As measured, LiCaAlF6 (P-31c) has a volume of 11.63 Å³/atom (diffraction). Within SevenNet-l3i5 (machine-learned potential), LiCaAlF6 in #162 is found to have a volume of 13.4 Å³ per atom.
Fe2InO4 in #166 (spins alternating (10-10) planes) was studied in PBEsol, where its volume equals 11.6 Å³ per atom.
As measured, TaS2 (P63/mmc) has a volume of 19.18 Å³/atom (diffraction). 2H-TaS2 in P63/mmc was studied in PBE+D3(BJ), where its volume equals 18.9 Å³ per atom.
LiPt6Pd in #123 (-3% uniaxial strain along [001]) was studied in PBE, where its volume equals 14.9 Å³ per atom.
Within MACE-MPA-0+D3(BJ) (machine-learned potential), MgSnO2 in #99 is found to have a volume of 17.1 Å³ per atom.
Experiment gives VSi2 (P6422) a volume of 12.82 Å³/atom (diffraction). VSi2 in #139 was studied in r²SCAN, where its volume equals 12.6 Å³ per atom.
ordered Mo0.5W0.5O3 in #99 was studied in r²SCAN, where its volume equals 14.1 Å³ per atom.
Within LDA, ordered AlSe0.75S0.25 in #156 is found to have a volume of 23.3 Å³ per atom.
ordered TlInI0.5Cl0.5Br in #99 was studied in PET-OMAD-S (machine-learned potential), where its volume equals 30.4 Å³ per atom.
Experiment gives Ni3Sn2S2 (R-3m) at ambient pressure a volume of 16.25 Å³/atom (diffraction). Within LDA, shandite-type Ni3Sn2S2 in R-3m (at 5 GPa) is found to have a volume of 14.7 Å³ per atom.
Within EAM (force field), NiCu4Al2 in #160 (remark: doubtful: it relaxed to a cell whose proportions differ from the given one's by over 8%) is found to have a volume of 13.1 Å³ per atom.
Ga2B2N3Sb in #38 was studied in PET-OMAD-S (machine-learned potential), where its volume equals 22.0 Å³ per atom.
Experimentally, LaVO3 (Pnma) has a volume of 12.11 Å³/atom (diffraction). Within CHGNet 0.3.0 (machine-learned potential), LaVO3 in Pnma is found to have a volume of 12.7 Å³ per atom.
ordered Mg0.875Zn0.125O in #10 (+1.5% biaxial strain in the (010) plane) was studied in PBE, where its volume equals 9.9 Å³ per atom.
Within EAM (force field), W2AuAl5 in #123 is found to have a volume of 17.0 Å³ per atom.
NaY2Zn8In in #25 (+0.8% uniaxial strain along [001]) was studied in PBE, where its volume equals 19.5 Å³ per atom.
When HfSiO4 (I41/amd) is measured, the volume is 10.73 Å³/atom (diffraction). HfSiO4 in P-3m1 was studied in SevenNet-l3i5 (machine-learned potential), where its volume equals 22.5 Å³ per atom.
Cu3GeO4 in #8 was studied in rVV10, where its volume equals 11.6 Å³ per atom.
RuCo2PdSi8 in #47 was studied in r²SCAN, where its volume equals 13.8 Å³ per atom.
Within PBE, Nb4AlN5 in C2/m is found to have a volume of 10.4 Å³ per atom.
Within PBE, Sc6InN7 in #71 (-4.5% uniaxial strain along [010]) is found to have a volume of 11.5 Å³ per atom.
Ga3SbAs2 in #156 was studied in PBEsol, where its volume equals 24.7 Å³ per atom.
In the lab, unstrained MoP (P-6m2) shows a volume of 14.35 Å³/atom (diffraction). Within r²SCAN, MoP in P-6m2 (-0.8% uniaxial strain along [0001]) is found to have a volume of 14.4 Å³ per atom.
Experiment gives unstrained AlN (P63mc) a volume of 10.43 Å³/atom (diffraction). Within PET-OMAD-S (machine-learned potential), wurtzite AlN (+0.8% uniaxial strain along [11-20]) is found to have a volume of 10.5 Å³ per atom.
Within PBEsol, NiCo2As2Cl2 in Cm is found to have a volume of 15.7 Å³ per atom.
In2AlAs3 in #156 was studied in r²SCAN, where its volume equals 26.5 Å³ per atom.
When unstrained NiZn (P4/mmm) is measured, the volume is 12.19 Å³/atom (diffraction). L10 NiZn in #123 (-0.5% uniaxial strain along [110]) was studied in PBE, where its volume equals 12.1 Å³ per atom.
defect chalcopyrite ZnIn2Te4 (-0.8% biaxial strain in the (001) plane) was studied in PET-MAD-S 1.6 (machine-learned potential), where its volume equals 33.9 Å³ per atom.
In experiments on unstrained MnO (Fm-3m), the volume is 10.97 Å³/atom (diffraction). MnO in #119 (+0.75% biaxial strain in the (001) plane) was studied in rigid-ion Morse (force field), where its volume equals 13.7 Å³ per atom.
In3PAsSb in Imm2 (+1.5% biaxial strain in the (100) plane) was studied in PBE, where its volume equals 31.3 Å³ per atom.
ordered SrZr0.5Ti0.5O3 in #123 was studied in MACE-MPA-0 (machine-learned potential), where its volume equals 13.5 Å³ per atom.
In experiments on unstrained V3Si (Pm-3n), the volume is 13.24 Å³/atom (diffraction). Within AM05, cubic V3Si (-2% biaxial strain in the (111) plane) is found to have a volume of 12.3 Å³ per atom.